1. CdPb₆Se₇ in #139: GW (G₀W₀@r²SCAN) computed smallest direct gap 0.942 eV
2. ordered Sn₀.₅Si₀.₅O₂ in #88: HISS computed smallest direct gap 5.192 eV
3. ordered BeBr₁.₅I₀.₅ in #8: rVV10 computed smallest direct gap 4.583 eV
4. AlB2PAs2 in Imm2, at 10 GPa: r²SCAN50 computed smallest direct gap 4.189 eV
5. ordered NaLiS₀.₅Se₀.₅ in #99: GW (G₀W₀@r²SCAN) computed smallest direct gap 4.707 eV
6. B₂NP in #115, uniaxial strain ε = +2% along [001]: HSE03 computed smallest direct gap 1.228 eV
7. Ag₂SOH₂ in #31: HSE06 computed smallest direct gap 2.162 eV
8. ordered Sc₀.₆In₀.₂Al₀.₂N in #160: PBEsol computed smallest direct gap 1.595 eV
9. ordered Sn₀.₅Si₂.₅N₄ in #6: HSEsol+SOC computed smallest direct gap 4.631 eV
10. ordered LiGaSe₁.₅Te₀.₅ in #5, (010) plane strained biaxially by -1%: r²SCAN+D3(BJ) computed smallest direct gap 2.522 eV
11. SrBa₂Sb₂ in #164, lattice parameters set to Ba₂SrBi₂ values: DD-RSH-CAM computed smallest direct gap 1.066 eV
12. ordered Cd₀.₂Zn₀.₈S₀.₄Te₀.₆ in #160, (10-10) plane strained biaxially by -0.8%: HSE06 computed smallest direct gap 1.333 eV, energy relative to the unstrained cell 1.024 meV/atom, mean in-plane stress, positive in tension -0.779 GPa
13. HgRh2O4 in Fd-3m: r²SCAN-L computed smallest direct gap 0.776 eV
14. ScGa₅InP₇ in #160: HSE06 computed smallest direct gap 2.021 eV, hole mass (harmonic mean over directions) 0.392 m_e
15. TaAgO₃ in #167: vdW-DF3-opt1 computed smallest direct gap 1.888 eV
16. ordered VCoSi₀.₂₅Ge₀.₇₅ in #215, under 4 GPa pressure: evGW0@PBEsol computed smallest direct gap 1.379 eV
17. K₃H₂F in #164: r2SCAN computed smallest direct gap 4.430 eV
18. chalcostibite CuSbS₂ in #62, uniaxial strain ε = -2.4% along [010]: RS-DDH computed smallest direct gap 1.658 eV [measured: unstrained CuSbS2 (Pnma): smallest direct gap = 1.6 eV (300 K, optical absorption)]
19. ZnGeN₂ in #122, (001) plane strained biaxially by -0.5%: LDA computed smallest direct gap 1.880 eV [measured: unstrained ZnGeN2 (orthorhombic, Pna21): band gap = 3.3 eV]
20. ScNaS₂ in #164: HSE06 computed smallest direct gap 3.597 eV
21. SrBi2ZrO6 in R3, at 2 GPa: HSE06 computed smallest direct gap 4.250 eV
22. Zr₃P₂O₃ in #63: LDA computed smallest direct gap 0.544 eV
23. InKFr₂H₂F₄ in #139: MS-PBEl computed smallest direct gap 5.340 eV
24. Bi₂CdCaK₂ in #115: HSEsol computed smallest direct gap 0.594 eV
25. MgSiAs₂ in #33: PBEsol computed smallest direct gap 1.553 eV [measured: MgSiAs2 (I-42d): optical gap = 1.83 eV (at an unstated temperature)]
26. Cd5ZnSeS3Te2 in Cm, -1% biaxial strain in the (010) plane: HSE06 computed smallest direct gap 1.458 eV, energy relative to the unstrained cell 1.376 meV/atom, mean in-plane stress, positive in tension -0.782 GPa
27. HfCdN₂ in #166, lattice parameters set to MgHfN₂ values: GAM computed smallest direct gap 2.611 eV
28. TaNaO₃ in #148: r2SCAN computed smallest direct gap 5.280 eV [measured: TaNaO3 (perovskite, Pnma): band gap = 4.0 eV (approximate)]
29. ordered Sn₀.₁Ge₀.₁Si₀.₈ in #160: v2-sregTM (remark: doubtful: the gap is so narrow that the bands may be crossed or inverted) computed smallest direct gap 0.577 eV
30. LiK₂Sb in #216: DD-RSH-CAM computed smallest direct gap 1.888 eV
31. CdCa₂O₃ in #164: HSE06 computed smallest direct gap 4.197 eV
32. YSc₃O₆ in #156: HSE06 computed smallest direct gap 5.671 eV